First-principles data

formula & space group & case & functional & remark & result & measured \\
\hline
ilmenite-type MgGeO3 & R-3 & - & RPBE & - & theoretical smallest direct gap 4.221 eV & MgGeO3 (Pbca): optical gap = 5.68 eV (polycrystal, 295 K, diffuse reflectance) \\
PdCo2B & Pnma & - & MACE-MPA-0 (machine-learned potential) & - & formation energy -0.13 eV per atom & - \\
GeSi$_{2}$N$_{4}$ & R3m, no. 160 & - & LDA & - & volume 8.7 Å³ per atom & - \\
FeCoPtNi & Pmmm & at 1.5 GPa & WC & - & magnetic moment 1.38 μB per atom & Fe0.25Co0.25Ni0.25Pt0.25 (alloy, Fm-3m) at ambient pressure: saturation moment per atom = 1.464 μB (magnetization isotherm at 50 K) \\
AgCu5Sn2 & Pmm2 & +0.8% biaxial strain in the (001) plane & r2SCAN & - & volume 15.0 Å³ per atom & - \\
Sc$_{2}$InGaO$_{6}$ & P$\bar{3}$m1, no. 164 & - & GW (G₀W₀@PBE) & - & theoretical band gap 3.46 eV & - \\
Bi$_{6}$TeSe$_{5}$ & P3m1, no. 156 & -0.5% biaxial strain in the (0001) plane & PBE+D3 & - & energy relative to the unstrained cell 0.372 meV/atom; mean in-plane stress, positive in tension -0.384 GPa & - \\
CdZnS$_{2}$ & R3m, no. 160 & - & HSE06@PBE & - & theoretical band gap 2.23 eV & - \\
CoFeNi & P3m1, no. 156 & - & PW91 & - & magnetic moment 1.57 μB per atom & Fe0.333Co0.333Ni0.333 (alloy, Fm-3m): saturation moment per atom = 1.702 μB (5 K, SQUID magnetometry) \\
Li$_{2}$TaNbS$_{6}$ & R3, no. 146 & -1% biaxial strain in the (0001) plane & PBE & - & hole mass (harmonic mean over directions) 0.687 m_e; energy relative to the unstrained cell 1.263 meV/atom; mean in-plane stress, positive in tension -0.962 GPa & - \\
K2SiO3 & C2/c & - & MACE-MPA-0 (machine-learned potential) & - & volume 18.9 Å³ per atom & K2SiO3 (P21/c): volume = 16.80 Å³/atom (diffraction) \\
HZO (HfZrO$_{4}$) & P$\bar{4}$m2, no. 115 & +3.6% shear strain between [001] and [110] & LDA & - & mean electronic relative permittivity 5.300 & - \\
ScInSe$_{2}$Te & - & atomically thin sheet & HSE06 & doubtful & electron affinity 5.21 eV & - \\
cubic tungsten trioxide & - & -1% biaxial strain in the (001) plane & PET-OMAD-S (machine-learned potential) & - & lowest optical phonon at the zone centre (negative if imaginary) -222.9 cm⁻¹ & - \\
MgFeO$_{2}$ & Pmmm, no. 47 & +1% biaxial strain in the (001) plane, other dimensions held & LDA & - & magnetic moment 0.00 μB per atom & - \\
SnGeO2 & Pmn21 & - & LDA & - & theoretical smallest direct gap 2.058 eV & - \\
Mo$_{2}$S$_{3}$Se & P3m1, no. 156 & - & vdW-DF-cx & - & electron effective mass 0.60 electron masses & - \\
Cd$_{5}$ZnO$_{6}$ & P$\bar{6}$m2, no. 187 & - & r2SCAN & doubtful & density of states within about 0.4 eV of the Fermi level 0.026 states/eV per atom & - \\
Cu4NH & P-43m & - & PBE+D3(BJ) & - & lowest optical phonon at the zone centre (negative if imaginary) 64.93 cm⁻¹ & - \\
ZrNb$_{3}$Si$_{4}$ & Pmm2, no. 25 & - & PBE & - & density of states within about 0.2 eV of the Fermi level 0.515 states/eV per atom & - \\
PdCuPtSn & F$\bar{4}$3m, no. 216 & at 5 GPa & MACE-MPA-0 (machine-learned potential) & - & volume 15.6 Å³ per atom & - \\
hafnium nitride (HfN) & Fm$\bar{3}$m, no. 225 & on the lattice of InN & PBEsol & - & bulk modulus 181 GPa & unstrained HfN (rock salt, Fm-3m): bulk modulus = 306 GPa \\
YGaO$_{3}$ & R$\bar{3}$c, no. 167 & - & PBE & - & density 6.038 g/cm³; mean distance to the nearest neighbour 2.039 Å; lattice constant a 5.492 Å; lattice constant c 13.05 Å; mean distance from the Ga site to its 6 nearest neighbours 1.994 Å & - \\
SnSi$_{5}$C$_{6}$ & P3m1, no. 156 & - & r2SCAN & - & bulk modulus 206 GPa & - \\